At the r2SCAN+rVV10 level, Cs3 Mn1 S4 (space group P-6) shows a volume per atom of 35 Å³ per atom.
According to DFT-HSE06, B1 barium oxide has a calculated minimum direct band gap of 3.30 eV, a crystallographic density Dx of 6.02 g cm⁻³ and an energy relative to competing phases of -498 meV per atom. As measured, BaO (Fm-3m) has a smallest direct gap of 3.98 eV (NaCl type, single crystal, 2 K, direct gap at X point) and a density of 5.992 g/cm³ (rock salt, 298 K, X-ray density).
According to DFT-r2SCAN, Be3 Os1 (space group Fm-3m) has a volume per atom of 10 Å³ per atom.
According to DFT-r2SCAN, EuBeSbO5 (space group C2/c) (remark: the magnetic order is undecided) has a net spin moment of 0.8 Bohr magnetons per atom.
According to DFT-PBE, As1 La1 Ni1 (space group I4_1md) (non-spin-polarized) has a calculated VBM–CBM gap of 0.0 eV.
According to r2SCAN+rVV10, Mg1 Na5 Sb1 Sn1 (space group P-6m2) has a volume per atom of 28 Å³ per atom.
According to r2SCAN+U, Cs1 O5 V2 (space group P4/n) has an enthalpy of formation of -2.5 eV atom⁻¹.
According to DFT-r2SCAN, Fe3 O12 Pd1 Sm4 (space group P2_1/c) has a crystallographic density Dx of 7.49 g cm⁻³ and an energy relative to competing phases of 26 meV per atom.
At the r2SCAN+rVV10 level, Cl1 Lu1 O4 W1 (space group P-1) shows a shear modulus of elasticity of 27 GPa and an E-modulus of 70 GPa.
At the DFT-r2SCAN level, Cu3 Hf1 Li1 S4 (space group P-43m) shows a net spin moment of 0.0 Bohr magnetons per atom.
At the DFT-PBE level, LiMnVF6 (space group P42nm) shows a net spin moment of 0.3 Bohr magnetons per atom.
At the G₀W₀@r2SCAN, before the exciton level, geikielite (MgTiO3) (space group R-3) shows a calculated G0W0 band gap without excitonic effects of 5.91 eV.
According to r2SCAN+U, Ac2 Mn1 O6 Pd1 (space group P2_1/c) has a largest local moment of 3.73 μB and a magnetisation μ0M of 0.00 T.
According to DFT-r2SCAN, Al1 F6 Mg1 Tl1 (space group F-43m) has a crystallographic density Dx of 5.19 g cm⁻³ and a cohesive energy of 4.78 eV atom⁻¹.
At the r2SCAN, harmonic level, Ge1 Pd3 (space group I4/mcm) shows a min. optical phonon freq. at Γ (DFT-r2SCAN, neg. if imag.) of 22 cm⁻¹, a r2SCAN maximum zone-center phonon frequency without the nonanalytic correction of 253 cm⁻¹, a lowest cell-doubling phonon frequency (r2SCAN, negative if imaginary) of 29 cm⁻¹, a frequency of the most unstable phonon mode from r2SCAN (negative, or 0 if all modes are stable) of 0 cm⁻¹, a highest r2SCAN phonon frequency of 253 cm⁻¹ and a phonon DOS centroid (r2SCAN) of 137 cm⁻¹.
At the DFT-PBE level, cubic cesium cadmium chloride (space group Pm-3m) shows an enthalpy of formation of -1.5 eV atom⁻¹. Experimentally, CsCdCl3 (6-layer polytype, P63/mmc) has a formation enthalpy of -873 kJ/mol, or -1.81 eV/atom (powder, 298.1 K, solution calorimetry).
According to DFT-r2SCAN, Au1 Gd2 N1 O1 (space group I-4m2) has a net spin moment of 0.0 Bohr magnetons per atom.
At the DFT-r2SCAN level, Be6 Fe1 Ni1 (space group Pmmm) shows a shear modulus of elasticity of 104 GPa and an E-modulus of 255 GPa.
At the DFT-r2SCAN level, rock salt thorium monophosphide shows an enthalpy of formation of -1.7 eV atom⁻¹. In experiments on it, the formation enthalpy is -83.2 kcal/mol, or -1.8 eV/atom (single crystal, 298 K).
According to r2SCANh, Cs1 Lu1 O2 (space group P6_3/mmc) has a calculated VBM–CBM gap of 3.8 eV.
At the r2SCAN+U level, FeWO4 (iron tungstate) (space group Pc) (remark: the magnetic order is undecided) shows a largest local moment of 3.46 μB, a magnetisation μ0M of 0.62 T and a lowest energy among non-FM spin configurations, referenced to FM of 0.0 meV per magnetic atom. Experiment gives FeWO4 (P2/c) an ordered moment of 4.75 μB (for Fe, 30 K, neutron powder diffraction).
According to PBEsol+DMFT at 600 K, orthorhombic calcium ferrate(IV) (double counting: following, kelvin: 600) has a proportion of states on the magnetic ions at the poorer edge of the DMFT band gap, defined as 0 if the gap is absent or set by a broad band of 0.0 %.
At the DFT-HSE06 level, Ag1 F1 Ra1 Se1 (space group Cmme) shows a net spin moment of 0.0 Bohr magnetons per atom.
According to DFT-r2SCAN, B6 Ni2 Sm4 Yb1 (space group R-3m) has an enthalpy of formation of -0.5 eV atom⁻¹.
At the DFT-r2SCAN level, Cd1 Cs1 K1 O2 (space group P2_1/c) shows a net spin moment of 0.0 Bohr magnetons per atom.
According to DFT-PBE, Gd6 Mg2 Zn1 (space group Immm) has an enthalpy of formation of -0.1 eV atom⁻¹.
According to r2SCAN+rVV10, K1 O5 P1 Pd1 (space group C2/m) has a volume per atom of 15 Å³ per atom.
According to DFT-PBE, B1 Lu1 Ni4 (space group P6/mmm) has a shear modulus of elasticity of 78.9 GPa and an E-modulus of 204 GPa.
At the DFT-r2SCAN level, Ca2MnO4 (dicalcium manganate) (space group Cmce) shows an enthalpy of formation of -2.8 eV atom⁻¹.
According to DFT-HSE06, SnS (tin monosulfide) (space group Ama2) has a calculated minimum direct band gap of 1.35 eV. Measurements on SnS (orthorhombic, Pnma) find a smallest direct gap of 1.3 eV (bulk).
At the DFT-r2SCAN level, Fe2 Rb2 S4 Zn1 (space group P4_2/nnm) shows a largest local moment of 3.20 μB, a magnetisation μ0M of 0.00 T and a lowest energy among non-FM spin configurations, referenced to FM of -79 meV per magnetic atom.
At the DFT-r2SCAN level, Co2 Fe2 O11 Sr5 (space group I4/mmm) shows a crystallographic density Dx of 5.29 g cm⁻³ and a cohesive energy of 5.26 eV atom⁻¹.